A15 SnV<sub>3</sub> by DFT-r2SCAN → lattice constant a 4.935 Å, density 7.502 g/cm³, mean distance to the nearest neighbour 2.540 Å, shortest distance from V to its first shell of neighbours 2.468 Å, longest distance from V to its first shell of neighbours 3.022 Å; vs lab value: a = 4.94 Å (powder)
TaS<sub>2</sub> (space group R-3m, No. 166) by vdW-DF-cx → density of states within about 0.2 eV of the Fermi level 0.497 states/eV per atom, mean Fermi velocity 5.263 10⁵ m/s
Ca4As2HBr (space group R-3m) by DFT-r2SCAN → density 3.172 g/cm³, mean distance to the nearest neighbour 2.914 Å, lattice constant a 4.303 Å, lattice constant c 38.30 Å, mean distance from the As site to its 6 nearest neighbours 2.883 Å
C10H22MnN4O16P4 (space group P-1), at 2.5 GPa by r²SCAN+rVV10+SOC → calculated band gap 2.8 eV
TiBi2 (space group Pnma) by PET-OMat-S (machine-learned potential) → volume 25 Å³/atom
SnGaLaCa (space group Amm2, No. 38) by DFT-r2SCAN → density of states within about 0.2 eV of the Fermi level 0.449 states/eV per atom, mean Fermi velocity 3.289 10⁵ m/s, shear modulus (Hill average) 31.17 GPa, Young's modulus (Hill average) 77.57 GPa, Poisson's ratio (Hill average) 0.244, longitudinal speed of sound in a polycrystal 4.217 km/s
GaAlCuTe<sub>4</sub> (space group P222, No. 16) by DFT-r2SCAN → volume 30 Å³/atom
SnRhIrSc<sub>3</sub> (space group I4/mmm, No. 139) by DFT-PBEsol → energy of formation -0.9 eV/atom
CoSr<sub>3</sub>C<sub>3</sub>P<sub>2</sub>N (space group Pm, No. 6) by LAK (remark: doubtful: it includes the strain energy of another functional's geometry) → energy of formation -0.4 eV/atom
ZnCu<sub>2</sub>AuSc<sub>4</sub> (space group R-3m, No. 166) by DFT-r2SCAN → energy of formation -0.5 eV/atom
Ti5Se4 (space group I4/m) by SevenNet-l3i5 (machine-learned potential) → bulk modulus 82 GPa
L12 Mn<sub>3</sub>Ge by PET-OMat-S (machine-learned potential) → volume 12 Å³/atom
Cu<sub>2</sub>Cr (space group I4/mmm, No. 139), constrained to the CrAu<sub>2</sub> lattice by PBEsol+SOC → net moment 0.0 μB/atom
Be2NiPdO6 (space group R3) by DFT-HSE06 → calculated band gap 2.8 eV
In2B6N5P3 (space group P3m1) by DFT-PBEsol → density of states within about 0.4 eV of the Fermi level 0.070 states/eV per atom
BeHgZnS3 (space group Imm2) by DFT-PBEsol → energy of formation -0.6 eV/atom
C<sub>20</sub>H<sub>12</sub>F<sub>2</sub>N<sub>4</sub>O<sub>4</sub> (space group C2/c, No. 15), (100) plane strained biaxially by +1.5%, remaining dimensions unchanged by HSE06+D3(BJ) → calculated smallest direct gap 2.537 eV
PtMoTiSi<sub>3</sub> (space group Amm2, No. 38) by mBEEF → density of states within about 0.2 eV of the Fermi level 0.501 states/eV per atom
CoSb2-type IrN<sub>2</sub>, -1% [010] uniaxial strain by PET-OMat-S (machine-learned potential) → volume 9 Å³/atom
CH<sub>6</sub>N<sub>3</sub>O<sub>4</sub>Re (space group P-1, No. 2) by r²SCAN+D3(BJ) → lattice constant a 4.874 Å, lattice constant b 7.637 Å, lattice constant c 8.404 Å, density 3.467 g/cm³, mean distance to the nearest neighbour 1.275 Å, longest distance from O to its first shell of neighbours 2.144 Å; vs lab value: a = 4.966, b = 7.719, c = 8.442 Å (single crystal, 100 K, single-crystal diffraction, on the paper's own axes)
HgLiRbTe<sub>2</sub> (space group I-4m2, No. 119), constrained to the CsLiHgTe<sub>2</sub> lattice by DFT-r2SCAN → shear modulus (Hill average) 7.77 GPa, Young's modulus (Hill average) 19.90 GPa, elastic constant C11 40.32 GPa, elastic constant C12 2.33 GPa, elastic constant C13 6.84 GPa
C<sub>4</sub>H<sub>6</sub>N<sub>2</sub>Te<sub>3</sub> (space group P2<sub>1</sub>/c, No. 14) by r²SCAN+D3(BJ) → hole mass (harmonic mean over directions) 1.349 m_e
C<sub>4</sub>H<sub>10</sub>N<sub>4</sub>Se<sub>2</sub> (space group P-1, No. 2), 4 GPa by r²SCAN+D3(BJ)-ATM → mean electron mass 1.93 m_e
In<sub>6</sub>PBi<sub>2</sub>Sb<sub>3</sub> (space group Cm, No. 8), +1% [001] uniaxial strain by DFT-PBEsol → density of states within about 0.4 eV of the Fermi level 0.104 states/eV per atom, energy relative to the unstrained cell 0.442 meV/atom, uniaxial stress, positive in tension 0.440 GPa